- Rb2RaSiS4 (I-42m): HSE06 theoretical smallest direct band-gap energy E_g,dir 3.99 eV
- Cs3Au2Cl (Cmcm): HSE06 theoretical smallest direct band-gap energy E_g,dir 1.84 eV
- FeF2·2H2O (C2/m): r²SCAN+rVV10 theoretical smallest direct band-gap energy E_g,dir 1.36 eV
- As2SeS2 (P21/c): HSE06 theoretical smallest direct band-gap energy E_g,dir 2.62 eV
- BaCu2TiSe4 (Ama2): HSEsol theoretical smallest direct band-gap energy E_g,dir 2.06 eV, calculated density 5.27 g/cm^3
- KLu2F7 (Cmmm): HSE06 theoretical smallest direct band-gap energy E_g,dir 9.10 eV
- Cs3Rb2(SCN)5 (P1): r2SCAN theoretical smallest direct band-gap energy E_g,dir 4.54 eV
- Ca9Si3Sb2 (P-3m1): HSE06 theoretical smallest direct band-gap energy E_g,dir 1.23 eV
- TlDyF4 (P4/mmm): HSE06 (remark: 4f levels left out) theoretical smallest direct band-gap energy E_g,dir 4.88 eV
- mixed-valence perovskite CsAuBr3: HSEsol theoretical smallest direct band-gap energy E_g,dir 1.24 eV, calculated density 5.56 g/cm^3, energy relative to competing phases -34 meV/atom; vs experimental value: band gap = 1.6 eV (optical measurement)
- Cs2HgCoCl6 (Fm-3m): r²SCAN+rVV10 theoretical smallest direct band-gap energy E_g,dir 1.07 eV
- WAsOF7 (P1): r²SCAN+D4 theoretical smallest direct band-gap energy E_g,dir 4.53 eV
- cubic CsMnF3: r²SCAN+U theoretical smallest direct band-gap energy E_g,dir 5.12 eV
- Ba3Fe2O6 (I4/mmm): r²SCAN+U theoretical smallest direct band-gap energy E_g,dir 2.13 eV
- TlGa4P5 (I-4): HSE06 theoretical smallest direct band-gap energy E_g,dir 2.10 eV
- K3Sn2HO3 (P-3m1): HSE06 theoretical smallest direct band-gap energy E_g,dir 2.69 eV
- MgZn2BeTe4 (Pmn21): HSE06 theoretical smallest direct band-gap energy E_g,dir 2.71 eV
- B2H5Cl (P21/m): r²SCAN+rVV10 theoretical smallest direct band-gap energy E_g,dir 4.92 eV
- MnS3 (R-3): PBE theoretical smallest direct band-gap energy E_g,dir 0.18 eV
- KAgMoS4 (I-4): HSE06 theoretical smallest direct band-gap energy E_g,dir 2.32 eV
- Li2MgGeO4 (P2/m): HSE06 theoretical smallest direct band-gap energy E_g,dir 5.51 eV; vs experimental value: Li2MgGeO4 (orthorhombic Pmn2_1, Pmn21): band gap = 5.47 eV (powder, 300 K, diffuse reflectance spectroscopy)
- AgCdInI6 (C2): PBE theoretical smallest direct band-gap energy E_g,dir 1.92 eV
- ScWN3 (Pna21): r2SCAN theoretical smallest direct band-gap energy E_g,dir 1.62 eV
- Ba2ScOsO6 (Cmcm): r2SCAN theoretical smallest direct band-gap energy E_g,dir 1.40 eV